When CsRbCa2Bi2 (space group P4mm) is calculated with DFT (r2SCAN), the E_form is -0.90 eV/atom.
When monoclinic C2H6Zn (space group P2_1/c, #14) is calculated with PET-MAD-S 1.6 (machine-learned potential) (remark: doubtful: it includes the strain energy of another functional's geometry), the E_form is -0.05 eV/atom.
We ran hybrid DFT (HSE06) on orthorhombic PtLa4O8 (space group Cmmm, #65) and found that its E_form is -2.75 eV/atom.
We ran optB88-vdW on cubic Co7W (space group Fm-3m, #225) (remark: doubtful: it includes the strain energy of another functional's geometry) and found that its E_form is 0.04 eV/atom.
We ran r2SCAN+rVV10 on orthorhombic BiBa4I5 (space group Immm, #71) (remark: doubtful: it includes the strain energy of another functional's geometry) and found that its E_form is -2.05 eV/atom.
When monoclinic ReSnS4 (space group C2/m, #12) is calculated with DFT (r2SCAN) (remark: doubtful: it includes the strain energy of another functional's geometry), the E_form is -0.39 eV/atom.
When Ni3Pt5Si4 (space group C2) is calculated with DFT (LDA) (remark: doubtful: it includes the strain energy of another functional's geometry), the E_form is -0.63 eV/atom.
We ran hybrid DFT (HSE06) on monoclinic GaKSiS4 (space group C2, #5) and found that its E_form is -0.92 eV/atom.
When rhombohedral As4Te3 (space group R-3m, #166) is calculated with hybrid DFT (HSE06) (remark: doubtful: it includes the strain energy of another functional's geometry), the E_form is 0.07 eV/atom.
We ran MS-B86bl on SrPdAuAsSb (space group P4/nmm) and found that its E_form is -0.72 eV/atom.
When orthorhombic Ni2Mg (space group Pnma, #62) is calculated with MACE-MPA-0 (machine-learned potential), the E_form is -0.07 eV/atom. In experiments on Ni2Mg (Ni2Mg type (C36), P63/mmc), the formation enthalpy is -55.3 kJ/mol (298 K).
When trigonal Ga3As2Sb (space group P31m, #157) is calculated with SOGGA11 (remark: doubtful: it includes the strain energy of another functional's geometry), the E_form is -0.15 eV/atom.
When rhombohedral In2Sb2Al3As7 (space group R3m, #160) is calculated with PET-OMat-S (machine-learned potential), the E_form is -0.11 eV/atom.
When tetragonal Au2PdTa3 (space group P4/mmm, #123) is calculated with hybrid DFT (HSE06), the E_form is -0.12 eV/atom.
We ran MS1 on ScSiGe (space group Cmcm) (remark: doubtful: it includes the strain energy of another functional's geometry) and found that its E_form is -0.35 eV/atom.
When rhombohedral ZrY2CaO6 (space group R3, #146) is calculated with DFT (r2SCAN), the E_form is -3.75 eV/atom.
We ran vdW-DF-C09 on trigonal PtSn2HfS8 (space group P3m1, #156) (remark: doubtful: it includes the strain energy of another functional's geometry) and found that its E_form is -0.90 eV/atom.
When MnCo2Al (space group P4/mmm) is calculated with MACE-MPA-0 (machine-learned potential), the E_form is -0.34 eV/atom. As measured, MnCo2Al (alloy, Pm-3m) has a formation enthalpy of -110.4 kJ/mol, or -0.2861 eV/atom (298 K, high-temperature direct synthesis calorimetry).
When orthorhombic MoCr4V2Ta (space group Pmmm, #47) is calculated with optB86b-vdW (remark: doubtful: it includes the strain energy of another functional's geometry), the E_form is 0.01 eV/atom.
When monoclinic TaHfZr2C2N2 (space group C2/m, #12) is calculated with DFT (r2SCAN), the E_form is -1.41 eV/atom.
We ran hybrid DFT (HSE06) on tetragonal FeRhSr2Si2 (space group P-4m2, #115) (remark: doubtful: it includes the strain energy of another functional's geometry) and found that its E_form is -0.40 eV/atom.
We ran DFT (r2SCAN) on orthorhombic RuNbSi (space group Pnma, #62) and found that its E_form is -0.73 eV/atom.
When hexagonal Co3W (space group P-6m2, #187) is calculated with rVV10, the E_form is 0.22 eV/atom.
We ran PET-MAD-S 1.6 (machine-learned potential) on trigonal ordered Zr1.5Ti0.5CGe (space group P3m1, #156) and found that its E_form is -0.92 eV/atom.
We ran hybrid DFT (HSE06) on HfTa3SiC2 (space group Cmcm) and found that its E_form is -0.73 eV/atom.
We ran DFT (LDA) on triclinic C6H4ClN3 (space group P-1, #2) (remark: doubtful: it includes the strain energy of another functional's geometry) and found that its E_form is -0.10 eV/atom.
We ran DFT (r2SCAN) on tetragonal Al4InN2As3 (space group I-4m2, #119) and found that its E_form is -0.55 eV/atom.
We ran MACE-MPA-0 (machine-learned potential) on tetragonal Mo5W4Ta (space group P4/mmm, #123) and found that its E_form is -0.06 eV/atom.
When tetragonal Ga5CoHf (space group P4/mmm, #123) is calculated with DFT (LDA), the E_form is -0.43 eV/atom.
When tetragonal FeY2O4 (space group I4/mmm, #139) is calculated with DFT (r2SCAN) (remark: doubtful), the E_form is -2.90 eV/atom.
When orthorhombic Mn2PbN3 (space group Cmcm, #63) is calculated with DFT (LDA) (remark: doubtful: it includes the strain energy of another functional's geometry), the E_form is -0.32 eV/atom.
When Ir3Ga (space group Fm-3m) is calculated with DFT-PBEsol, the E_form is 0.23 eV/atom.